Task: estimate the HSE06 hybrid DFT result for a (100) slab of NiNbGe2 (space group P4/nmm) (thickness t = 11.0 Å) (remark: doubtful).
Answer: WF 4.39 eV

Q: What does GGA-PBEsol give for CdSnAsSb (space group R3m)?
A: The formation enthalpy is -0.02 eV per atom.

Q: What does AM05 give for a neutral Ge vacancy (site 1 of 3) in YNi6Ge6 (space group P-31m) (39-atom cell)?
A: The density of states N(E) averaged over approximately EF ± 0.4 eV is 0.586 states/eV per atom.

Task: estimate the GGA-PBEsol result for the (0001) surface of Y2Pt6P (space group R-3m) (5.7 Å film) (remark: doubtful).
Answer: WF 5.00 eV

Task: estimate the PET-OMAD-S (machine-learned potential) result for Au16Al7Ge (space group Fmmm) (near pair) (remark: doubtful: the cells may differ in a second way, such as a distortion that only some of them made, so their differences needn't come from the stated change).
Answer: E_int of the pair (< 0 for attraction) -0.079 eV

Task: estimate the GGA-PBEsol result for neutral S on the Ge site (site 1 of 4) in SnGe4S2Te3 (space group Cm) (supercell of 30 atoms).
Answer: mean outward relaxation of the nearest neighbours around the defect 0.042 Å and maximum displacement of a host atom from its unrelaxed position 0.267 Å

In the lab, undoped KH2PO4 (I-42d) shows an optical gap of 7.0 eV (approximate one-photon absorption edge).
Q: What does r²SCAN+rVV10 give for a substitutional Ge impurity at the P site in KH2PO4 (space group Fdd2) (sublattice concentration 1/4)?
A: The calculated largest energy gap near the Fermi level is 4.396 eV and the calculated gap between the highest occupied and lowest unoccupied levels is 0.805 eV.

Experimentally, NaH (Fm-3m) has a formation enthalpy of -56.44 kJ/mol, or -0.2925 eV/atom (powder, 298 K, calorimetry).
Task: estimate the DFT-LDA result for B1 NaH.
Answer: formation enthalpy -0.30 eV per atom

Task: estimate the HSE06 hybrid DFT result for a substitutional Pt impurity at the Al site (next to 6 Al and 8 Ru) in Ru2Al3 (space group I4/mmm) (with 6.67% platinum).
Answer: density of states N(E) averaged over approximately EF ± 0.4 eV 0.135 states/eV per atom

Task: estimate the GGA-PBEsol result for YScPt (space group P-62m).
Answer: volume per atom 21.9 A^3/atom

Q: What does PET-OMat-S (machine-learned potential) give for Cs6Pt3CP5 (space group P1) (middle dopant pair)?
A: The E_int of the pair (< 0 for attraction) is -0.241 eV.

Task: estimate the r2SCAN meta-GGA result for a substitutional Al impurity at the Zn site (site 1 of 2) in MgTiRh4Zn2 (space group P4/mmm) (sublattice concentration 1/8).
Answer: ΔE_sub -1.75 eV

Task: estimate the GGA-PBEsol result for a (110) slab of Ta5Fe (space group P4/mmm) (thickness t = 4.5 Å).
Answer: average distance from each atom to its closest neighbor 2.525 Å, height difference between the highest and lowest nuclei in the film 2.127 Å and smallest interatomic separation 2.364 Å

Task: estimate the GGA-PBEsol result for a substitutional Hf impurity at the Ca site (11-fold site) in Ca2CuGe2 (space group C2/m) (sublattice concentration 1/12).
Answer: density of states N(E) averaged over approximately EF ± 0.4 eV 0.308 states/eV per atom

Q: What does HSE06 hybrid DFT give for a sheet of MnSnS4 (space group P2/m) (1 layer)?
A: The electron affinity (EA) is 5.98 eV.

Task: estimate the PET-MAD-S 1.6 (machine-learned potential) result for TaMo6 (space group R-3m).
Answer: formation enthalpy -0.07 eV per atom

Experimentally, HfCl4 (P2/c) has a formation enthalpy of -237 kcal/mol (298 K).
Task: estimate the rev-vdW-DF2 result for HfCl4 (space group P2/c).
Answer: formation enthalpy -2.00 eV per atom

Q: What does GGA-PBEsol give for a (101) slab of HfMoSi4 (space group P4/mmm) (thickness t = 12.0 Å)?
A: The density of states N(E) averaged over approximately EF ± 0.2 eV is 0.482 states/eV per atom.

Task: estimate the vdW-DF3-opt2 result for a substitutional Ga impurity at the Be site in BeHgS2 (space group P-4m2) (sublattice concentration 1/8) (remark: doubtful: it includes the strain energy of another functional's geometry).
Answer: ΔE_sub 1.58 eV

Task: estimate the N12 result for a neutral missing P atom in Ga2PBi (space group I-42d) (supercell size: 32 atoms, reference: pure elements) (remark: doubtful: it includes the strain energy of another functional's geometry).
Answer: ΔEf 2.63 eV

Task: estimate the GGA-PBEsol result for a substitutional Hf impurity at the Sc site in ScZrRh2 (space group P4/mmm) (sublattice concentration 1/8).
Answer: ΔE_sub 0.35 eV

Task: estimate the GGA-PBEsol result for KRbCo4Se4 (space group Cmmm).
Answer: formation enthalpy -0.49 eV per atom

Task: estimate the GGA-PBEsol result for CaTiPbO5 (space group P-1) (remark: doubtful: the cell and its end members may not have kept one structure).
Answer: formation energy referenced to the P-1 phases of CaTi2O5 and CaPb2O5 50.14 meV/atom

Task: estimate the HSE06 hybrid DFT result for a (100) slab of Ti2VSi2Ge (space group Cmmm) (thickness t = 10.6 Å) (remark: doubtful: it includes the strain energy of another functional's geometry).
Answer: surface energy 1.62 J m⁻²

Task: estimate the WC result for a (110) slab of Ti4MoNi (space group P4/mmm) (thickness t = 8.7 Å).
Answer: density of states N(E) averaged over approximately EF ± 0.2 eV 1.364 states/eV per atom

Q: What does HSE06 hybrid DFT give for a substitutional Cl impurity at the F site (site 2 of 5) in K2HTiF7 (space group P21/m) (sublattice concentration 1/28)?
A: The calculated largest energy gap near the Fermi level is 5.362 eV and the calculated gap between the highest occupied and lowest unoccupied levels is 5.362 eV.

Task: estimate the HISS result for YPt2Cu (space group I4/mmm).
Answer: density of states N(E) averaged over approximately EF ± 0.4 eV 0.256 states/eV per atom

Q: What does DFT-LDA give for the (001) surface of CoTi2S4 (space group C2/m) (15.3 Å film)?
A: The density of states N(E) averaged over approximately EF ± 0.2 eV is 0.576 states/eV per atom.

Task: estimate the GGA-PBEsol result for neutral Ni on the Cr site in CrNi3Te4 (space group P-43m) (supercell of 32 atoms).
Answer: mean outward relaxation of the nearest neighbours around the defect -0.014 Å and maximum displacement of a host atom from its unrelaxed position 0.029 Å

Task: estimate the r2SCAN meta-GGA result for neutral interstitial Zr in Zr2Sn (space group I4/mmm) (supercell of 27 atoms) (remark: doubtful: the average over energy may be far from the value at the Fermi level itself, and can even change the other way).
Answer: density of states N(E) averaged over approximately EF ± 0.4 eV 0.685 states/eV per atom

Q: What does r²SCAN+D3(BJ) give for a substitutional Ta impurity at the Nb site (4-fold site) in Nb2W2S5Te3 (space group Pm) (sublattice concentration 1/4)?
A: The density of states N(E) averaged over approximately EF ± 0.4 eV is 0.375 states/eV per atom.

Q: What does r2SCAN meta-GGA give for Mg3Zn3Se4Te2 (space group P3m1)?
A: The a-axis lattice constant is 4.220 Å and the unit-cell parameter c is 20.67 Å.